Calculated properties

1. Sr2RuPbO6 in P4/mmm: DFT (r2SCAN) D(E) averaged from about 0.2 eV below to about 0.2 eV above EF 0.166 states/eV per atom, spin polarization around the Fermi energy -33.35 %, maximum local spin moment 1.544 Bohr magnetons
2. TiInSn in Cmcm: PET-MAD-S 1.6 (machine-learned potential) (remark: without LO-TO splitting) highest-frequency Γ mode without LO–TO splitting 226 cm-1
3. FeTe5 in Cmmm: DFT (r2SCAN) (remark: doubtful) heat of formation 0.05 eV/atom
4. C10H6Se2 in P-1, P = 0.5 GPa: r2SCAN+D3(BJ) conduction-band effective mass 1.31 mₑ
5. Cs3InF4 in R3m: SevenNet-l3i5 (machine-learned potential) heat of formation -2.49 eV/atom
6. cubic perovskite SrNbO3: DFT (PBEsol) cell volume per atom 12.9 Å³ per atom; vs lab value: SrNbO3 (Pnma): volume = 13.07 Å³/atom (diffraction)
7. W3Ta2TiAl2 in Pm: DFT (r2SCAN) D(E) averaged from about 0.2 eV below to about 0.2 eV above EF 0.964 states/eV per atom
8. SrCrSi4O10 in P4/ncc: HISS computed band gap 5.16 eV
9. WV2C in Cmcm: BLYP D(E) averaged from about 0.2 eV below to about 0.2 eV above EF 0.497 states/eV per atom
10. CdScSbS in R3m: DFT (r2SCAN) heat of formation -0.78 eV/atom
11. TaCo5 in P-62m: DFT (PBEsol) heat of formation -0.09 eV/atom
12. C6H11NO2 in P-1, +1.5% uniaxial strain parallel to [010]: r2SCAN+D3(BJ) (remark: doubtful: a label or description may not fit the structure that was computed) conduction-band effective mass 2.39 mₑ